BLYP run on rocksalt EuS finished: average volume per atom = 27 Å3/atom [experiment: volume = 26.58 Å³/atom (diffraction)]
r²SCAN+rVV10 run on KF (Fm-3m) finished: bulk modulus K = 38 GPa [experiment: bulk modulus = 30.5 GPa (rocksalt, 293 K)]